MEAM (force field) gives FeNi5 (P-62m) a compression modulus of 181 GPa.
PBEsol predicts that TaNb2W2V (Cmmm) has a compression modulus of 228 GPa.
LDA gives Ca3SnSe4 (Pm-3m) a compression modulus of 57 GPa.
PET-OMat-S (machine-learned potential) predicts that MgLaAu2Zn2 (P-3m1) has a compression modulus of 73 GPa.
r2SCAN predicts that CaAl2SeTe3 (P1) has a compression modulus of 23 GPa.
PBEsol predicts that Mn2GeTe4 (I-42m) has a compression modulus of 25 GPa.
PET-OMat-S (machine-learned potential) predicts that Zn5Ga2S8 (I-4m2) has a compression modulus of 56 GPa.
PBEsol gives Ga4PAs3 (I-42m) a compression modulus of 73 GPa.
PET-OMat-S (machine-learned potential) gives Ba4LiZn (P4/mmm) a compression modulus of 10 GPa.
r2SCAN predicts that Mo3Ir (Pm-3n) has a compression modulus of 301 GPa.
SevenNet-l3i5 (machine-learned potential) predicts that Y3Mg2Al (P4/mmm) has a compression modulus of 48 GPa.
PET-OMat-S (machine-learned potential) gives Ga6AlSb7 (I-4m2) a compression modulus of 46 GPa.
HISS gives Hf2ZrIn (P4/mmm) a compression modulus of 102 GPa.
HSE06 gives AgCuPS4 (I-4) a compression modulus of 41 GPa.
PET-MAD-S 1.6 (machine-learned potential) predicts that Ti3WAl2 (P-3m1) has a compression modulus of 139 GPa.
SevenNet-l3i5 (machine-learned potential) predicts that CaCu2In (Pmma) has a compression modulus of 59 GPa.
PBEsol predicts that Y2Cu2Ga (Cmmm) has a compression modulus of 80 GPa.
PBEsol predicts that BaTiS3 (C2/m) has a compression modulus of 49 GPa. Measurements on BaTiS3 (P63/mmc) find a bulk modulus of 55.4 GPa (powder, synchrotron XRD in a diamond anvil cell).
PET-OMAD-S (machine-learned potential) predicts that Cu2TeS (Cmc21) has a compression modulus of 60 GPa.
MACE-MPA-0 (machine-learned potential) predicts that Gd2MnNi2 (Immm) (remark: doubtful: it relaxed to a cell whose proportions differ from the given one's by over 8%) has a compression modulus of 69 GPa.
MACE-MPA-0 (machine-learned potential) predicts that TiRhAs (F-43m) has a compression modulus of 152 GPa.
PBEsol predicts that CuAu2In (P4/mmm) has a compression modulus of 138 GPa.
HSE06 gives MgLaPd2Al (I-4m2) a compression modulus of 84 GPa.
PBEsol predicts that zinc-blende magnesium selenide has a compression modulus of 48 GPa. When MgSe (Fm-3m) is measured, the bulk modulus is 62.8 GPa (powder, energy-dispersive X-ray diffraction under pressure).
r2SCAN gives zinc-blende SiGe (external pressure of 6 GPa) a compression modulus of 110 GPa.
PBEsol predicts that TaTiW6 (Cmmm) has a compression modulus of 280 GPa.
PET-OMat-S (machine-learned potential) gives AgHg2GaSe4 (I-42m) a compression modulus of 45 GPa.
LDA predicts that SiAsS (P-1) (remark: doubtful: it relaxed to a cell whose proportions differ from the given one's by over 8%) has a compression modulus of 28 GPa.
MACE-MPA-0 (machine-learned potential) gives Ti4CuAl3 (P4/mmm) a compression modulus of 125 GPa.
PET-OMat-S (machine-learned potential) gives InAlPSb (P3m1) a compression modulus of 52 GPa.
PET-OMat-S (machine-learned potential) predicts that HfW4VN6 (P3m1) (remark: not the ground state) has a compression modulus of 318 GPa.
PET-OMAD-S (machine-learned potential) gives InB4PSb3As (P1) a compression modulus of 98 GPa.